Calculated properties

When (S4)(BBr4)2 in C2/m is calculated with r2SCAN+D4, the volume per atom is 29 Å^3/atom.
When tetragonal CdO₄S in I4₁/amd is calculated with HSE, the calculated minimum vertical gap between the valence and conduction bands is 5.44 eV.
We ran r²SCAN on hexagonal AcF₃ (actinium fluoride) in P6₃/m and found that its total magnetic moment per atom is 0.0 μB/atom.
We ran HSE06+D3 on orthorhombic I₂LaO₂Y in Pmma and found that its calculated electronic band gap is 4.5 eV.
We ran a study of an altermagnet's splitting in HSE06 (with r2SCAN's k-mesh correction) on monoclinic PbCuNiF₆ (lead copper nickel fluoride) in P2₁ (remark: from a coarse k-mesh) and found that its HSE06-calculated average altermagnetic (AM) splitting of opposite-spin bands is 0.025 eV.
When tetragonal CuO (copper oxide) in P4₂/mmc is calculated with r²SCAN, the ρ is 6.14 g cm⁻³ and the cohesive energy (E_coh) is 4.13 eV atom⁻¹. Measurements on CuO (C2/c) find a density of 6.4 g/cm³ (293 to 298 K) and a cohesive energy of 744.8 kJ/mol (298.15 K, atomisation enthalpy at 298 K).
We ran r²SCAN on Ca₃O₁₂Sc₂Si₃ garnet and found that its total magnetic moment per atom is 0.0 μB/atom.
We ran r²SCAN on orthorhombic Na₅FeO₃ (sodium iron oxide) in Ama2 and found that its total magnetic moment per atom is 0.0 μB/atom.
We ran r²SCAN on orthorhombic LaTiSe₃ (lanthanum titanium selenide) in Cmcm and found that its total magnetic moment per atom is 0.0 μB/atom.
When MnRuIrGa in F-43m is calculated with r²SCAN, the total magnetic moment per atom is 0.0 μB/atom.
We ran r2SCAN+U on monoclinic Li₂Mn₂NiO₈Ti in C2/m and found that its maximum local magnetic moment is 2.64 μB, its saturation magnetization is 0.00 T and its min(E_non-FM) − EFM is -27 meV per magnetic atom.
We ran r²SCAN on hexagonal LuMgNi₂P₂ (lutetium magnesium nickel phosphide) in P6₃/mmc and found that its total magnetic moment per atom is 0.0 μB/atom.
When tetragonal NiHfN₂ (nickel hafnium nitride) in P4/mmm is calculated with r²SCAN, the maximum local magnetic moment is 1.34 μB, the saturation magnetization is 0.00 T, the magnitude of the spin polarization at the Fermi level is 0.0 % and the min(E_non-FM) − EFM is -276 meV per magnetic atom.
We ran r²SCAN on tetragonal SrN₂ (strontium nitride) in I4/mmm and found that its maximum local magnetic moment is 0.27 μB, its saturation magnetization is 0.00 T, its magnitude of the spin polarization at the Fermi level is 0.0 % and its min(E_non-FM) − EFM is -65 meV per magnetic atom.
We ran r²SCAN on orthorhombic Ca₂WC₂ (calcium tungsten carbide) in Pnma and found that its volume per atom is 19 Å^3/atom.
When Co3PdN in Pm-3m is calculated with r²SCAN, the ΔHf is 0.0 eV atom⁻¹.
When rhombohedral Co₃Cr₅O₁₂ (cobalt chromium oxide) in R3 is calculated with GGA-PBE, the total magnetic moment per atom is 0.1 μB/atom.
We ran r2SCAN+U+rVV10 on spinel MgRh2O4 in Fd-3m and found that its ΔHf is -1.6 eV atom⁻¹.
When monoclinic La₃Sb₂Te₄ in P2₁/m (nonmagnetic calculation) is calculated with r²SCAN, the volume per atom is 32 Å^3/atom.
When tetragonal Gd-Cd-Al compound GdCdAl₃ in I4mm is calculated with r²SCAN, the ΔHf is -0.3 eV atom⁻¹.
We ran r²SCAN on monoclinic NOP in Cc and found that its volume per atom is 12 Å^3/atom.
When orthorhombic GeS in Pnma is calculated with r²SCAN, the volume per atom is 22 Å^3/atom. Experimentally, GeS (Pnma) has a volume of 20.48 Å³/atom (diffraction).
We ran r2SCANh on tetragonal CsLiTe (cesium lithium telluride) in P4/nmm and found that its ΔHf is -1.3 eV atom⁻¹.
We ran r²SCAN on orthorhombic LaAgAs₂ (lanthanum silver arsenide) in Pnma and found that its ρ is 7.19 g cm⁻³, its formation energy with respect to competing phases is -28 meV atom⁻¹, its cohesive energy (E_coh) is 4.09 eV atom⁻¹ and its electronic DOS g(EF) is 0.123 per eV per atom.
We ran r²SCAN on ScNbO4 in C2/m and found that its compression modulus is 166 GPa.
We ran r²SCAN on orthorhombic TiMn₂Pt₃Sb₃ (titanium manganese platinum antimonide) in C222 and found that its total magnetic moment per atom is 1.0 μB/atom.
When Cs2ZnMnF6 in P4/mmm is calculated with r2SCAN+U, the ρ is 5.32 g cm⁻³ and the formation energy with respect to competing phases is 23 meV atom⁻¹.
We ran r²SCAN on tetragonal LaMoO₆SrTi in I4̄ and found that its volume per atom is 12 Å^3/atom.
We ran r²SCAN on orthorhombic EuPtSi₂ (europium platinum silicide) in Cmcm and found that its total magnetic moment per atom is 0.0 μB/atom.
When orthorhombic BaHg₂ZnSe₄ (barium mercury zinc selenide) in I222 is calculated with HSE, the calculated minimum vertical gap between the valence and conduction bands is 1.76 eV.
When orthorhombic B₄N₄Ti₅W₃ in Pmm2 is calculated with r²SCAN, the volume per atom is 10 Å^3/atom.
When orthorhombic CsSnI₃ (cesium tin iodide) in Pnma is calculated with HSE, the calculated electronic band gap is 1.1 eV.